## Ag2GeIn2Se6 [Cc]
HSE06 results
calculated direct band gap: 1.48 eV
calculated band gap with SOC: 1.47 eV
crystallographic density Dx: 5.48 g/cm^3
decomposition energy ΔEd (compound minus competing phases): 14 meV atom⁻¹
expt.: band gap = 1.62 eV (100 K, optical absorption edge), band gap = 1.55 eV (300 K, optical absorption edge)

## CdCu2SSe3Si [Pmn21]
r2SCAN+rVV10 results
B0: 73 GPa

## Cs2O9Ti4 [C2/m]
HSE06 results
calculated bandgap energy: 4.85 eV

## CuNiTi [I4mm]
r²SCAN results
cell volume per atom: 12.6 Å³/atom

## Mg(ClO3)2·2H2O [P21/c]
r2SCAN+rVV10 results
G-modulus: 15 GPa
Young's modulus: 38 GPa

## ZnInGaO4 [P21/m]
r2SCAN+rVV10 results
G-modulus: 59 GPa
Young's modulus: 160 GPa

## Ag3As2Sr [C2/m]
r²SCAN results
cell volume per atom: 21.5 Å³/atom

## half-Heusler NiSbSc [F-43m], (1 1 0) slab
r2SCAN+rVV10 results
ionization potential (semilocal DFT): 4.04 eV
semi-local DFT electron affinity (EA): 3.68 eV

## AlCaO4Sm [I4mm], (1 1 0) slab
HSE06, as a correction to r2SCAN results
remark: about 1.6 eV less on a face of like energy; 4f levels left out
HSE06 electron affinity: 2.33 eV
IP (HSE06, most stable facet): 7.23 eV

## Cd2InSc3 [P-3m1]
r2SCAN+rVV10 results
formation energy: -0.42 eV/atom

## Co3Ga [Fm-3m]
r²SCAN results
magnetization M: 1.25 μB/atom

## Nb6PdRh [Pm-3], (2 0 1) slab
r²SCAN results
E_vac − EF: 4.00 eV